Calculated properties

| compound | symmetry | system | method | result | experiment |
|---|---|---|---|---|---|
| AgCu5O3 | P-3m1, #164 | temperature: 600, bands: hse06, carriers: holes, doping: 19 | perturbation theory (r²SCAN) | electronic permittivity, as AMSET was given it 8.0 | - |
| Be5Si3 | Cmcm, #63 | - | r²SCAN | volume 12.8 Å³ per atom | - |
| MgRu2Ir3 | P4mm, #99 | - | r²SCAN | energy of formation -0.09 eV per atom | - |
| Pt3SnS (100) surface | Pm-3m, #221 | - | r²SCAN | surface energy 0.07 J/m² | - |
| zinc selenide (ZnSe) | - | - | r²SCAN | density 5.27 g/cm³; energy above competing phases -527 meV/atom; cohesive energy 2.85 eV/atom | density = 5.27 g/cm³ (Irtran 4), cohesive energy = 124.5 kcal/mol |
| Y3CS | C2, #5 | spin-orbit: if heavy | r²SCAN | logarithmic mean energy of the phonons that couple in r2SCAN, with any correction for spin-orbit coupling 22.2 meV; product of λ and the phonons' mean square energy in r2SCAN, with any correction for spin-orbit coupling 228 meV² | - |
| Cr2AlGe3 (001) surface | C2, #5 | - | r²SCAN | surface energy 0.94 J/m² | - |
| mercury (Hg) | P6/mmm, #191 | - | r²SCAN+rVV10 | net moment 0.00 μB per atom | - |
| antiperovskite Mn3HgN | Pm-3m, #221 | - | r²SCAN | bulk modulus 109 GPa | - |
| Sb2As | P-3m1, #164 | - | r²SCAN+rVV10, from the Fermi surface | mean plasma frequency 10.59 eV | - |
| ScInTeSe | R3m | - | r²SCAN | bulk modulus 38 GPa | - |
| tricalcium aluminate (Ca3Al2O6) | I4/mmm, #139 | - | BSE on r²SCAN | linear dichroism of the O K edge 0.96 Mb; depth of the O K edge's first peak under the conduction band by the Bethe-Salpeter equation 1.3 eV | - |
| CdAl2Te4 (111) surface | Pmm2, #25 | - | r²SCAN+rVV10 | surface energy 0.39 J/m² | - |
| CaB2O4 | Pbcn | - | r²SCAN, at 300 K with vibrations | volume at 300 K with vibrations by r2SCAN 11.15 Å³ per atom | volume = 10.98 Å³/atom (diffraction) |
| MgZn2O3 | R3m | temperature: 300 | r²SCAN | lattice thermal conductivity along c at 300 K by the Boltzmann equation in r2SCAN 24.08 W/(m K) | - |
| Cu9Sc5Se12 | Pm, #6 | - | HSE06 | theoretical least direct gap 1.14 eV | - |